First-principles data

formula, case, measured, method, volume [Å³/atom]
Si-XII, biaxially strained by -1% in the (0001) plane, "unstrained Si (Fd-3m): volume = 20.02 Å³/atom (298 K, diffraction)", SCC-DFTB (tight binding), 17.9